Within DFT (PBE), 4H-ZnS in #186 is found to have a V/N of 20.6 A^3/atom. Measurements on ZnS (P63mc) find a volume of 19.81 Å³/atom (4-layer polytype, diffraction).

Within DFT (PBE), ordered Ga₀.₅Al₀.₅As₀.₅Sb₀.₅ in #160 is found to have a V/N of 26.7 A^3/atom.

Within DFT (PBEsol), Hf₂TiMoC₄ in #12 (uniaxial strain ∥ [010]: -0.5%) is found to have a V/N of 11.1 A^3/atom.

Within DFT (PBEsol), YSc₄GaN₆ in #65 (ε_biax = +1.6% in the (010) plane) is found to have a V/N of 11.8 A^3/atom.

Within RPBE, B2 CuTi in Pm-3m is found to have a V/N of 15.1 A^3/atom. When CuTi (P4/mmm) is measured, the volume is 14.08 Å³/atom (diffraction).

Within LAK, NaSrTa2O6 in Cmmm (+1% biaxial strain in the (001) plane) is found to have a V/N of 13.1 A^3/atom.

rhombohedral Sb in R-3m was studied in PET-OMAD-S (machine-learned potential), where its V/N equals 29.8 A^3/atom. Experiment gives it a volume of 30.21 Å³/atom (299 K, diffraction).

AlW in P3m1 was studied in r2SCAN meta-GGA, where its V/N equals 15.7 A^3/atom.

Within DFT (PBE), RuSi₂ in #225 is found to have a V/N of 15.6 A^3/atom.

Within PET-MAD-S 1.6 (machine-learned potential), ordered Sc₀.₂₅Al₀.₂₅Ga₀.₅N in #160 (ε_biax = +0.8% in the (0001) plane) is found to have a V/N of 9.7 A^3/atom.

Within DFT (PBEsol), Sb3InO4Se2 in Amm2 (at 8 GPa) is found to have a V/N of 15.2 A^3/atom.

Within DFT-LDA, Ge2Sc2Te5 in P-3m1 (+0.75% uniaxial strain along [0001]) is found to have a V/N of 26.6 A^3/atom.

Within DFT (PBE), PbCdTe₂ in #156 is found to have a V/N of 41.9 A^3/atom.

Within r²SCAN+rVV10, CdGeO₂ in #99 is found to have a V/N of 13.7 A^3/atom.

Within DFT-LDA, Pb₅C₃Ge₂ in #156 (pressurized to 1 GPa) is found to have a V/N of 21.1 A^3/atom.

Within DFT-LDA, rock-salt GaN is found to have a V/N of 9.3 A^3/atom. In experiments on GaN (P63mc), the volume is 11.52 Å³/atom (diffraction).

TiPtS₂Se₂ in #12 was studied in rVV10, where its V/N equals 21.5 A^3/atom.

CoH in Fm-3m was studied in r2SCAN meta-GGA, where its V/N equals 6.3 A^3/atom.

Within PET-MAD-S 1.6 (machine-learned potential), NbZr₅N₆ in #12 is found to have a V/N of 12.0 A^3/atom.

BaAl₂ZrO₆ in #155 was studied in SevenNet-0 (machine-learned potential), where its V/N equals 11.1 A^3/atom.

Cd₂HgS₃ in #156 (ε_biax = -1% in the (0001) plane) was studied in DFT (PBE), where its V/N equals 26.1 A^3/atom.

Within DFT (PBEsol), face-centered cubic Pt (pressurized to 6 GPa) is found to have a V/N of 14.7 A^3/atom. As measured, Pt (Fm-3m) at ambient pressure has a volume of 15.08 Å³/atom (diffraction).

ordered Ge₀.₅Si₀.₅O₂ in #1 (ordered C2 structure with 75% unlike-atom pairs) was studied in rigid-ion Morse (force field), where its V/N equals 17.6 A^3/atom.

ZnGaAlO₄ in #74 (ε_biax = +3% in the (100) plane) was studied in r2SCAN meta-GGA, where its V/N equals 10.3 A^3/atom.

WPtS4 in P2/m (at 1.5 GPa) was studied in rVV10, where its V/N equals 19.1 A^3/atom.

Within PBE+D3(BJ), ordered ReS₀.₅Se₁.₅ in #156 is found to have a V/N of 18.4 A^3/atom.

ordered W₀.₂₅Mo₀.₇₅SSe in #156 (ε_biax = +1% in the (0001) plane) was studied in MACE-MPA-0+D3(BJ) (machine-learned potential), where its V/N equals 19.3 A^3/atom.

Within PET-OMat-S (machine-learned potential), tetragonal SrHfO3 in I4/mcm (+1.5% biaxial strain in the (001) plane) is found to have a V/N of 14.2 A^3/atom.

Within DFT (PBE), ordered Mg₀.₄Zn₀.₆S₀.₂Te₀.₈ in #8 is found to have a V/N of 29.1 A^3/atom.

Within PW91, Ag4MgGe in P-6m2 is found to have a V/N of 18.2 A^3/atom.

Within DFT (PBEsol), PbTiO3 in P4mm (+3.6% biaxial strain in the (001) plane) is found to have a V/N of 12.7 A^3/atom. As measured, unstrained PbTiO3 (P4mm) has a volume of 12.66 Å³/atom (90 K, diffraction).

NaY2CuS4 in Cmcm (-0.75% uniaxial strain along [001]) was studied in DFT (PBEsol), where its V/N equals 20.8 A^3/atom.